DFT results

orthorhombic K2Sr3La2O7 (potassium strontium lanthanum oxide) (Immm, No. 71), +2.4% axial strain along [100] at fixed cross-section; optB88-vdW; energy difference ΔE with respect to the unstrained lattice 4.743 meV per atom; stress along the uniaxial loading direction (positive for tension) 3.337 GPa
InSbSTe2, two-dimensional (2D) nanosheet, cell parameters taken from BiSbSTe2; DFT-LDA (remark: doubtful); ionization potential (IP) 5.76 eV
rhombohedral MgGeSi2O6 (R3, No. 146); MACE-MPA-0 (machine-learned potential) (remark: doubtful: it relaxed to a cell whose proportions differ from the given one's by over 8%; without LO-TO splitting); ω_max(Γ) 782 1/cm
tetragonal Ni15Al4Ge (nickel aluminum germanide) (P4/mmm, No. 123); GGA-PBE; E_f -0.40 eV/atom
Sb2Se3 (P61); PET-OMAD-S (machine-learned potential); volume 30.1 A^3/atom; vs experiment: Sb2Se3 (Pnma): volume 26.92 Å³/atom (diffraction)
GaCuSSe, two-dimensional (2D) nanosheet; GGA-PBE; average nearest-neighbor distance 2.353 Å; out-of-plane distance between the outermost atoms 3.954 Å; lattice parameter a 3.838 Å; ⟨d⟩ from the Cu site to its 4 NNs 2.309 Å
orthorhombic NaBiS2 (sodium bismuth disulfide) (Fdd2, No. 43); HSE06+D3(BJ); calculated energy gap 1.75 eV; vs experiment: NaBiS2 (alloy, Fm-3m): band gap 1.4 eV (nanostructure, optical absorption)
SnSi4C5 (Imm2); DFT-LDA; m_h* (harmonic average over directions) 0.592 m₀
trigonal GaAlN2 (gallium aluminum nitride) (P3m1, No. 156), -2.4% equibiaxial strain in (0001), other strain components zero; GGA-PBE; energy difference ΔE with respect to the unstrained lattice 20.19 meV per atom; average in-plane stress (tensile positive) -12.50 GPa
tetragonal LiAgSe (lithium silver selenide) (P4/nmm, No. 129); PBE0; calculated minimum direct band gap 2.575 eV
tetragonal MgTa2O6 (magnesium ditantalate) (P4_2/mnm, No. 136); r²SCAN (remark: doubtful: it includes the strain energy of another functional's geometry); E_f -3.13 eV/atom
LaAlO3 (I4/mcm), +1% uniaxial strain along [001]; PET-MAD-S 1.6 (machine-learned potential); volume 10.8 A^3/atom; vs experiment: unstrained LaAlO3 (Pm-3m): volume 11.08 Å³/atom (diffraction)